Computed values

filled skutterudite GaCo₄Sb₁₂
functional: DFT-r2SCAN
remark: metallic, and in good metals electrons carry most of the heat
bulk/shear modulus ratio: 1.60
vl: 4.64 km s⁻¹
transverse elastic wave velocity vt: 2.71 km s⁻¹
Debye-averaged speed of sound: 3.01 km s⁻¹
characteristic Debye temperature Θ: 319 K
minimum lattice thermal conductivity: 0.71 W m⁻¹ K⁻¹

Ti4GaAsN2 (P-6m2)
functional: DFT-r2SCAN
remark: metallic, and in good metals electrons carry most of the heat
bulk/shear modulus ratio: 1.55
vl: 7.42 km s⁻¹
transverse elastic wave velocity vt: 4.37 km s⁻¹
Debye-averaged speed of sound: 4.84 km s⁻¹
characteristic Debye temperature Θ: 615 K
minimum lattice thermal conductivity: 1.6 W m⁻¹ K⁻¹

Ir₂Ba₂Ge₂B (C2/m, #12)
functional: DFT-r2SCAN
remark: metallic, and in good metals electrons carry most of the heat
bulk/shear modulus ratio: 1.91
vl: 3.56 km s⁻¹
transverse elastic wave velocity vt: 1.98 km s⁻¹
Debye-averaged speed of sound: 2.20 km s⁻¹
characteristic Debye temperature Θ: 229 K
minimum lattice thermal conductivity: 0.51 W m⁻¹ K⁻¹

Sn₂Cu₂Ca₃P₄ (P3̄m1, #164)
functional: r²SCAN+rVV10
bulk/shear modulus ratio: 1.43
vl: 4.82 km s⁻¹
transverse elastic wave velocity vt: 2.90 km s⁻¹
Debye-averaged speed of sound: 3.21 km s⁻¹
characteristic Debye temperature Θ: 343 K
minimum lattice thermal conductivity: 0.76 W m⁻¹ K⁻¹

Ag₂CuN₄O₁₂ (P1̄, #2)
functional: DFT-r2SCAN
bulk/shear modulus ratio: 3.41
vl: 2.87 km s⁻¹
transverse elastic wave velocity vt: 1.32 km s⁻¹
Debye-averaged speed of sound: 1.48 km s⁻¹
characteristic Debye temperature Θ: 190 K
minimum lattice thermal conductivity: 0.57 W m⁻¹ K⁻¹

In₃AuMg₄ (P4/mmm, #123)
functional: DFT-r2SCAN
remark: metallic, and in good metals electrons carry most of the heat
bulk/shear modulus ratio: 4.10
vl: 3.35 km s⁻¹
transverse elastic wave velocity vt: 1.44 km s⁻¹
Debye-averaged speed of sound: 1.63 km s⁻¹
characteristic Debye temperature Θ: 174 K
minimum lattice thermal conductivity: 0.45 W m⁻¹ K⁻¹

PbTiO₃ (lead titanium oxide) (R3̄c, #167)
functional: DFT-r2SCAN
bulk/shear modulus ratio: 2.17
vl: 6.12 km s⁻¹
transverse elastic wave velocity vt: 3.27 km s⁻¹
Debye-averaged speed of sound: 3.65 km s⁻¹
characteristic Debye temperature Θ: 472 K
minimum lattice thermal conductivity: 1.3 W m⁻¹ K⁻¹
observed: PbTiO3 (P4mm): Debye temperature = 337 K (polycrystal, calorimetric, specific heat)

pyrochlore mercury pyroantimonate
functional: DFT-r2SCAN
bulk/shear modulus ratio: 2.19
vl: 5.65 km s⁻¹
transverse elastic wave velocity vt: 3.01 km s⁻¹
Debye-averaged speed of sound: 3.36 km s⁻¹
characteristic Debye temperature Θ: 429 K
minimum lattice thermal conductivity: 1.2 W m⁻¹ K⁻¹

MnNbGe (P6̄2m, #189)
functional: DFT-r2SCAN
remark: metallic, and in good metals electrons carry most of the heat
bulk/shear modulus ratio: 1.69
vl: 5.87 km s⁻¹
transverse elastic wave velocity vt: 3.37 km s⁻¹
Debye-averaged speed of sound: 3.75 km s⁻¹
characteristic Debye temperature Θ: 448 K
minimum lattice thermal conductivity: 1.1 W m⁻¹ K⁻¹

Ir₃MnTi₄ (I4/mmm, #139)
functional: DFT-r2SCAN
remark: metallic, and in good metals electrons carry most of the heat
bulk/shear modulus ratio: 3.15
vl: 5.16 km s⁻¹
transverse elastic wave velocity vt: 2.44 km s⁻¹
Debye-averaged speed of sound: 2.74 km s⁻¹
characteristic Debye temperature Θ: 335 K
minimum lattice thermal conductivity: 0.94 W m⁻¹ K⁻¹

Rh₃Mg₂As (R3̄m, #166)
functional: DFT-r2SCAN
remark: metallic, and in good metals electrons carry most of the heat
bulk/shear modulus ratio: 2.38
vl: 5.61 km s⁻¹
transverse elastic wave velocity vt: 2.91 km s⁻¹
Debye-averaged speed of sound: 3.26 km s⁻¹
characteristic Debye temperature Θ: 386 K
minimum lattice thermal conductivity: 1.0 W m⁻¹ K⁻¹

La2Au3Si (Pmm2)
functional: DFT-r2SCAN
remark: metallic, and in good metals electrons carry most of the heat
bulk/shear modulus ratio: 3.75
vl: 3.29 km s⁻¹
transverse elastic wave velocity vt: 1.46 km s⁻¹
Debye-averaged speed of sound: 1.65 km s⁻¹
characteristic Debye temperature Θ: 170 K
minimum lattice thermal conductivity: 0.42 W m⁻¹ K⁻¹

Al₄PtRuY₂ (Amm2, #38)
functional: DFT-r2SCAN
remark: metallic, and in good metals electrons carry most of the heat
bulk/shear modulus ratio: 2.08
vl: 4.98 km s⁻¹
transverse elastic wave velocity vt: 2.69 km s⁻¹
Debye-averaged speed of sound: 3.01 km s⁻¹
characteristic Debye temperature Θ: 335 K
minimum lattice thermal conductivity: 0.81 W m⁻¹ K⁻¹

CdHg₂ (I4/mmm, #139)
functional: DFT-r2SCAN
remark: metallic, and in good metals electrons carry most of the heat
bulk/shear modulus ratio: 4.26
vl: 2.09 km s⁻¹
transverse elastic wave velocity vt: 0.88 km s⁻¹
Debye-averaged speed of sound: 1.00 km s⁻¹
characteristic Debye temperature Θ: 103 K
minimum lattice thermal conductivity: 0.26 W m⁻¹ K⁻¹

Pt₄Pd₃V (C2/m, #12)
functional: DFT-r2SCAN
remark: metallic, and in good metals electrons carry most of the heat
bulk/shear modulus ratio: 2.62
vl: 4.62 km s⁻¹
transverse elastic wave velocity vt: 2.32 km s⁻¹
Debye-averaged speed of sound: 2.61 km s⁻¹
characteristic Debye temperature Θ: 316 K
minimum lattice thermal conductivity: 0.86 W m⁻¹ K⁻¹

Cu6InO8 (Fm-3m)
functional: DFT-r2SCAN
bulk/shear modulus ratio: 3.64
vl: 6.15 km s⁻¹
transverse elastic wave velocity vt: 2.76 km s⁻¹
Debye-averaged speed of sound: 3.11 km s⁻¹
characteristic Debye temperature Θ: 397 K
minimum lattice thermal conductivity: 1.2 W m⁻¹ K⁻¹

filled skutterudite Ru₄PrSb₁₂
functional: DFT-r2SCAN
remark: metallic, and in good metals electrons carry most of the heat
bulk/shear modulus ratio: 1.89
vl: 4.65 km s⁻¹
transverse elastic wave velocity vt: 2.59 km s⁻¹
Debye-averaged speed of sound: 2.89 km s⁻¹
characteristic Debye temperature Θ: 298 K
minimum lattice thermal conductivity: 0.66 W m⁻¹ K⁻¹
observed: Debye temperature = 231 K (single crystal, calorimetric, T^3 term of heat capacity)

MnZr₆As₂ (P6̄2m, #189)
functional: DFT-r2SCAN
remark: metallic, and in good metals electrons carry most of the heat
bulk/shear modulus ratio: 1.87
vl: 5.32 km s⁻¹
transverse elastic wave velocity vt: 2.98 km s⁻¹
Debye-averaged speed of sound: 3.31 km s⁻¹
characteristic Debye temperature Θ: 364 K
minimum lattice thermal conductivity: 0.85 W m⁻¹ K⁻¹

C₁₄H₁₂CdN₈S₂ (P1̄, #2)
functional: r²SCAN+rVV10
bulk/shear modulus ratio: 3.04
vl: 3.66 km s⁻¹
transverse elastic wave velocity vt: 1.75 km s⁻¹
Debye-averaged speed of sound: 1.97 km s⁻¹
characteristic Debye temperature Θ: 261 K
minimum lattice thermal conductivity: 0.79 W m⁻¹ K⁻¹

Al₂Zn₂ScLa (P3̄m1, #164)
functional: DFT-r2SCAN
remark: metallic, and in good metals electrons carry most of the heat
bulk/shear modulus ratio: 1.31
vl: 5.53 km s⁻¹
transverse elastic wave velocity vt: 3.40 km s⁻¹
Debye-averaged speed of sound: 3.75 km s⁻¹
characteristic Debye temperature Θ: 406 K
minimum lattice thermal conductivity: 0.91 W m⁻¹ K⁻¹

C28H26Si2 (P-1)
functional: r²SCAN+rVV10
bulk/shear modulus ratio: 2.48
vl: 3.49 km s⁻¹
transverse elastic wave velocity vt: 1.79 km s⁻¹
Debye-averaged speed of sound: 2.00 km s⁻¹
characteristic Debye temperature Θ: 274 K
minimum lattice thermal conductivity: 0.83 W m⁻¹ K⁻¹

LaBS₃ (C2/m, #12)
functional: DFT-r2SCAN
bulk/shear modulus ratio: 3.31
vl: 4.67 km s⁻¹
transverse elastic wave velocity vt: 2.16 km s⁻¹
Debye-averaged speed of sound: 2.44 km s⁻¹
characteristic Debye temperature Θ: 269 K
minimum lattice thermal conductivity: 0.69 W m⁻¹ K⁻¹

Pt₆VTi (P4/mmm, #123)
functional: DFT-r2SCAN
remark: metallic, and in good metals electrons carry most of the heat
bulk/shear modulus ratio: 2.20
vl: 4.81 km s⁻¹
transverse elastic wave velocity vt: 2.56 km s⁻¹
Debye-averaged speed of sound: 2.86 km s⁻¹
characteristic Debye temperature Θ: 345 K
minimum lattice thermal conductivity: 0.91 W m⁻¹ K⁻¹

CuPtSrAs₂ (P4/nmm, #129)
functional: DFT-r2SCAN
remark: metallic, and in good metals electrons carry most of the heat
bulk/shear modulus ratio: 2.41
vl: 4.18 km s⁻¹
transverse elastic wave velocity vt: 2.16 km s⁻¹
Debye-averaged speed of sound: 2.42 km s⁻¹
characteristic Debye temperature Θ: 267 K
minimum lattice thermal conductivity: 0.65 W m⁻¹ K⁻¹

Mo₅V₄Ti (P4/mmm, #123)
functional: DFT-r2SCAN
remark: metallic, and in good metals electrons carry most of the heat
bulk/shear modulus ratio: 5.09
vl: 5.79 km s⁻¹
transverse elastic wave velocity vt: 2.28 km s⁻¹
Debye-averaged speed of sound: 2.59 km s⁻¹
characteristic Debye temperature Θ: 315 K
minimum lattice thermal conductivity: 0.97 W m⁻¹ K⁻¹

CoZnO₃ (P1̄, #2)
functional: r²SCAN+U
bulk/shear modulus ratio: 2.98
vl: 6.77 km s⁻¹
transverse elastic wave velocity vt: 3.26 km s⁻¹
Debye-averaged speed of sound: 3.67 km s⁻¹
characteristic Debye temperature Θ: 516 K
minimum lattice thermal conductivity: 1.7 W m⁻¹ K⁻¹

Sn₅Co₃Ge (C2/m, #12)
functional: DFT-r2SCAN
remark: metallic, and in good metals electrons carry most of the heat
bulk/shear modulus ratio: 1.83
vl: 4.45 km s⁻¹
transverse elastic wave velocity vt: 2.50 km s⁻¹
Debye-averaged speed of sound: 2.78 km s⁻¹
characteristic Debye temperature Θ: 302 K
minimum lattice thermal conductivity: 0.70 W m⁻¹ K⁻¹

Zn₂Au₄La₃ (Amm2, #38)
functional: DFT-r2SCAN
remark: metallic, and in good metals electrons carry most of the heat
bulk/shear modulus ratio: 3.41
vl: 3.23 km s⁻¹
transverse elastic wave velocity vt: 1.48 km s⁻¹
Debye-averaged speed of sound: 1.67 km s⁻¹
characteristic Debye temperature Θ: 174 K
minimum lattice thermal conductivity: 0.42 W m⁻¹ K⁻¹

Na2B2S5 (Pnma)
functional: DFT-r2SCAN
bulk/shear modulus ratio: 2.20
vl: 3.68 km s⁻¹
transverse elastic wave velocity vt: 1.96 km s⁻¹
Debye-averaged speed of sound: 2.19 km s⁻¹
characteristic Debye temperature Θ: 234 K
minimum lattice thermal conductivity: 0.55 W m⁻¹ K⁻¹

AlFeMnS₄ (P4₁22, #91)
functional: DFT-r2SCAN
bulk/shear modulus ratio: 2.27
vl: 6.13 km s⁻¹
transverse elastic wave velocity vt: 3.23 km s⁻¹
Debye-averaged speed of sound: 3.61 km s⁻¹
characteristic Debye temperature Θ: 407 K
minimum lattice thermal conductivity: 1.0 W m⁻¹ K⁻¹

MgAg₂SiS₄ (I4̄2m, #121)
functional: DFT-r2SCAN
bulk/shear modulus ratio: 3.56
vl: 4.81 km s⁻¹
transverse elastic wave velocity vt: 2.17 km s⁻¹
Debye-averaged speed of sound: 2.45 km s⁻¹
characteristic Debye temperature Θ: 262 K
minimum lattice thermal conductivity: 0.66 W m⁻¹ K⁻¹

Al₆Cu₆Sc (Immm, #71)
functional: DFT-r2SCAN
remark: metallic, and in good metals electrons carry most of the heat
bulk/shear modulus ratio: 1.53
vl: 6.67 km s⁻¹
transverse elastic wave velocity vt: 3.94 km s⁻¹
Debye-averaged speed of sound: 4.37 km s⁻¹
characteristic Debye temperature Θ: 542 K
minimum lattice thermal conductivity: 1.4 W m⁻¹ K⁻¹